Computed values

crystal	space group	case	measured	method	result
Rb2Mg2Si2O7	P-31m	(10-10) surface	-	DFT-r2SCAN	surface energy per unit area 0.56 J m-2
C5N4	R3c	-	-	DFT-r2SCAN	net spin moment 0.00 μB per atom
FeCo4Al	C2/m	(11-2) surface	-	DFT-r2SCAN	surface energy per unit area 2.37 J m-2
Magnéli phase V5O9	-	-	-	r²SCAN+U	volumetric mass density 4.67 g/cm3; energy above the convex hull of competing phases 1 meV per atom; Fermi-level density of states 0.12 per eV per atom
Cd1 Hg2 S4 Zn1	I-42m, No. 121	-	-	r²SCAN+rVV10	net spin moment 0.00 μB per atom
Mn1 Ti3(311) surface	Fm-3m, No. 225	-	-	DFT-r2SCAN	surface energy per unit area 2.05 J m-2
Be2 Ge1 P4 Si1	I-4, No. 82	-	-	DFT-HSE06	theoretical smallest direct band-gap energy Eg,dir 1.91 eV; theoretical band gap including spin-orbit coupling 1.53 eV; volumetric mass density 2.97 g/cm3; energy above the convex hull of competing phases 1 meV per atom
phe-BeP2N4	-	-	-	DFT-r2SCAN	κL along the highest-κ direction at 300 K (r2SCAN, BTE) 124.59 W m-1 K-1; κL(isotopically pure)/κL(natural) − 1 (r2SCAN, 300 K) 0.13 %
Ta3 Te2	I4/mmm, No. 139	-	-	r²SCAN+rVV10	net spin moment 0.00 μB per atom
N2 Si1 Ta3	P6_3/mmc, No. 194	-	-	DFT-r2SCAN	net spin moment 0.00 μB per atom
SbNS2F6	C2/m	(31-1) surface	-	r²SCAN+rVV10	surface energy per unit area 0.20 J m-2
Ge1 Ho2 Mg1 O6(10-1) surface	P2_1/c, No. 14	-	-	DFT-r2SCAN	surface energy per unit area 1.66 J m-2
Cd1 Cs2 Ge1 Te4	I-42m, No. 121	-	-	r²SCAN+rVV10 with the gap of HSE06, with independent particles	largest principal value of the long-wavelength refractive index n∞ 2.67; oscillator energy in the single-oscillator model of refractive index dispersion 4.4 eV
Br1 Nb1 Te4	C2/c, No. 15	-	-	DFT-HSE06	ΔEf -0.47 eV/atom
O7 Sr2 Ta2	Cmcm, No. 63	-	O7 Sr2 Ta2 (Cmc21): volume 13.84 Å³/atom (diffraction)	DFT-HSE06	cell volume per atom 14.0 Å³ per atom
Ga1 O4 P1	I-4, No. 82	-	Ga1 O4 P1 (P3121): electronic permittivity 2.57 (optical)	DFT-r2SCAN	r2SCAN electronic dielectric constant 2.37
CaSc2O4	Cmcm	-	-	DFT-r2SCAN	r2SCAN phonon thermal conductivity in the a direction at 300 K from Boltzmann transport theory 13.78 W m-1 K-1; lattice contribution to the thermal conductivity along b at 300 K (Boltzmann transport, r2SCAN meta-GGA) 10.18 W m-1 K-1; lattice thermal conductivity along [001] at 300 K obtained by solving the BTE with r2SCAN force constants 8.48 W m-1 K-1; mean free path above which phonons carry half of the heat at 300 K (Boltzmann transport, r²SCAN) 25.0 nm; directionally averaged lattice thermal conductivity κl at 300 K for a monoisotopic composition (Peierls–Boltzmann equation, r2SCAN) 10.87 W m-1 K-1; four-phonon scattering fraction for heat-carrying modes at 300 K from the Boltzmann transport equation with r2SCAN 9.2 %
inverse trirutile Cr2WO6	P42/mnm	-	-	r²SCAN+U+rVV10, with HSE06's ε∞	wavenumber of the highest vibrational mode at the Brillouin zone center with TO–LO splitting 867 cm-1; total hyperbolic bandwidth 337 cm-1
epsilon-Ag2V4O11	-	-	-	phonons at Γ and the response to a field (r²SCAN)	AMSET input static dielectric constant ε0 33.7; effective POP energy 52 meV
Cu3 In1	P6_3/mmc, No. 194	-	-	DFT-r2SCAN	cell volume per atom 13.8 Å³ per atom
Ag1 Cu1 Ge1 Hg1 Te4(121) surface	I-4, No. 82	-	-	DFT-r2SCAN	surface energy per unit area 0.34 J m-2
Ce5 Hf2 O12	C2/m, No. 12	-	-	DFT-HSE06	theoretical smallest direct band-gap energy Eg,dir 0.25 eV
Hf2 O1	Pnnm, No. 58	-	-	DFT-r2SCAN	shear elastic modulus 119 GPa; tensile modulus 294 GPa
Ca1 S4 Sc2	Pnma, No. 62	-	-	DFT-r2SCAN	volumetric mass density 2.95 g/cm3; energy above the convex hull of competing phases -4 meV per atom; E_coh per atom 5.41 eV/atom
Ti2Ge	I4/mcm	-	-	phonons alone in r²SCAN, at 300 K	electron MFP at 300 K from r²SCAN 7.3 nm
Be1 Hg2 Te3	Cmc2_1, No. 36	temperature: 300, mass of: Hg, mass: 65.4	-	Boltzmann equation in r²SCAN, with Hg's mass set to 65.4	κl,avg (300 K, BTE, r2SCAN, mass of one element modified) 1.46 W m-1 K-1; r2SCAN Boltzmann-transport lattice thermal conductivity κl along the best-conducting direction at 300 K after mass substitution on one element 1.60 W m-1 K-1; κ_lat along the lowest-conductivity axis (T = 300 K, BTE, r²SCAN, mass of one atomic species changed) 1.32 W m-1 K-1; lattice thermal conductivity anisotropy κ_max/κ_min at 300 K with one element's mass changed (BTE, r2SCAN) 1.21; isotopically pure average lattice thermal conductivity at 300 K (r2SCAN, BTE, one element's mass changed) 1.46 W m-1 K-1; average frequency-normalised phonon broadening at 300 K from Boltzmann transport in r2SCAN with a modified mass for one element 3.40 %
Hf1 Rh2 Sc1	Fm-3m, No. 225	-	-	the Boltzmann equation for a metal (r²SCAN, scaled by Ziman's formula, with PBEsol's spin-orbit correction)	r2SCAN Ziman electron-phonon resistivity at 77 K, SOC-corrected where applicable 3.40 uOhm cm
Ca2RuH6	Fm-3m	-	-	Boltzmann equation in r²SCAN	relative coherence contribution to the lattice thermal conductivity at 300 K (BTE, r2SCAN) 1.26 %; κL anisotropy (max/min) at 300 K from the r²SCAN phonon BTE 1.00; 300 K lattice thermal conductivity (LTC) in the lowest-κ direction from r2SCAN Boltzmann transport calculations 17.33 W m-1 K-1; mode-averaged phonon linewidth normalized by frequency at 300 K with the r2SCAN meta-GGA 1.5 %; isotropic average of the lattice thermal conductivity at 300 K at the r2SCAN level 17.33 W m-1 K-1
Ba1 Hg1 S2	Pmc2_1, No. 26	-	-	DFT-HSE06	drain-induced barrier lowering (DIBL) of the n-channel transistor 68 mV/V; electron drift mobility along the source–drain axis 60.7 cm²/Vs; POP scattering rate for electrons in the channel 125.3 per ps; inverse subthreshold slope of the n-channel FET 72 mV per decade
rutile MnF2	P42/mnm	-	bulk modulus 86 GPa	r²SCAN+U	bulk modulus K 94 GPa
Al3 Co3 Si4	Im-3m, No. 229	-	-	DFT-r2SCAN	volumetric mass density 4.73 g/cm3; energy above the convex hull of competing phases 41 meV per atom; E_coh per atom 4.71 eV/atom; Fermi-level density of states 0.27 per eV per atom
Ag2 P2 Si1	I-42d, No. 122	-	-	DFT-r2SCAN	cell volume per atom 18.3 Å³ per atom